Simulation summary

rev-vdW-DF2 gives RbMnSb in P4/nmm a maximum local spin moment of 3.779 Bohr magnetons, a MAE (positive for easy axis) of 0.160 meV per atom, a MAE per unit volume (positive for easy-axis anisotropy) of 0.851 MJ/m³ and an atomic orbital magnetic moment (most magnetic element) of 0.049 Bohr magnetons. As measured, it has an ordered moment of 4.22 μB (powder, for Mn, 9.9 K, neutron diffraction). HSE gives α-NiMoO4 in C2/m (+2.4% biaxial strain in the (100) plane) a maximum local spin moment of 1.753 Bohr magnetons, a strain energy per atom of 9.132 meV per atom and a mean biaxial stress (tension positive) of 4.868 GPa. Experimentally, unstrained NiMoO4 (C2/m) has an ordered moment of 1.45 μB (for Ni, 1.5 K, neutron powder diffraction). HSE predicts that zircon gadolinium vanadate (-2.4% [001] uniaxial strain) has a maximum local spin moment of 6.843 Bohr magnetons. PBE+U predicts that CuFeF4 in Pbcn has a maximum local spin moment of 3.810 Bohr magnetons. rSCAN gives trirutile nickel tantalate a maximum local spin moment of 1.689 Bohr magnetons. When it is measured, the ordered moment is 1.6 μB (for Ni, 1.5 K, neutron powder diffraction). GGA-PBEsol predicts that Y2Co4SiGe in Amm2 (ferromagnetic (110) planes stacked antiferromagnetically) (remark: doubtful: a label or description may not fit the structure that was computed) has a maximum local spin moment of 0.286 Bohr magnetons and a ΔE vs. the FM-initialized calculation of -1.66 meV per Co atom. LDA gives Mg2MnCdSeTe3 in Pm (in the Mg2CdHgSeTe3 lattice) a maximum local spin moment of 4.618 Bohr magnetons. HSE predicts that CuPbMg2O4 in Pmm2 (in the CdPbMg2O4 lattice) has a maximum local spin moment of 0.702 Bohr magnetons. GGA-PBEsol gives Hf6MnAsP in P-6 (spins alternating (10-10) planes) (remark: doubtful) a maximum local spin moment of 0.695 Bohr magnetons and an energy relative to the FM-initialized state of 12.79 meV per Mn atom. HSE gives CrTi2Te4 in C2/m (two-up, one-down spin sequence) a maximum local spin moment of 3.453 Bohr magnetons. GGA-PBEsol predicts that Ca2NiO4 in Fd-3m (on the lattice of Sr2NiO4) has a maximum local spin moment of 1.967 Bohr magnetons. GGA-PBEsol gives MnPdP in Pmmn (spin spiral, turn angle 90°) a maximum local spin moment of 1.523 Bohr magnetons, an energy relative to the ferromagnetically initialized state of 140.4 meV per Mn atom and an electronic DOS in a window of about ±0.4 eV centered on the Fermi energy of 0.866 states/eV per atom. HLE16 gives AgNiI4 in C2 a maximum local spin moment of 1.189 Bohr magnetons. r²SCAN+rVV10 gives Ta2WVTe8 in P3m1 ((0001) in-plane biaxial strain of +1.6%) a maximum local spin moment of 1.358 Bohr magnetons and a mean biaxial stress (tension positive) of 2.003 GPa. LDA predicts that K2ReF6 (potassium hexafluororhenate(IV)) in P-3m1 has a maximum local spin moment of 2.415 Bohr magnetons. HSE predicts that Rb3MnO4 in I-42m (on the lattice of K3MnO4) has a maximum local spin moment of 1.763 Bohr magnetons. HSE gives Rb3CrO8 in I-42m (in the K3CrO8 lattice) a maximum local spin moment of 1.086 Bohr magnetons. r²SCAN predicts that FeGaO4 in I41md has a maximum local spin moment of 2.294 Bohr magnetons. GGA-PBEsol predicts that U3O8 (triuranium octoxide) in Cmmm ((010) in-plane biaxial strain of +0.75%) has a maximum local spin moment of 0.620 Bohr magnetons, a strain energy per atom of 2.060 meV per atom and a mean biaxial stress (tension positive) of 2.754 GPa. r²SCAN gives Ag2MnF6 in C2/m a maximum local spin moment of 2.637 Bohr magnetons. HSE12s gives IrF4 (iridium tetrafluoride) in Fdd2 a maximum local spin moment of 0.773 Bohr magnetons. AM05 predicts that Ca2NiN2 in I4/mmm has a maximum local spin moment of 0.935 Bohr magnetons. HSEsol gives BaMnOsO6 in P312 ((0001) in-plane biaxial strain of -3%) a maximum local spin moment of 2.926 Bohr magnetons. LDA gives BaVO3 in Pm-3m (+3% uniaxial strain along [111], other dimensions held) (remark: doubtful) a maximum local spin moment of 0.000 Bohr magnetons.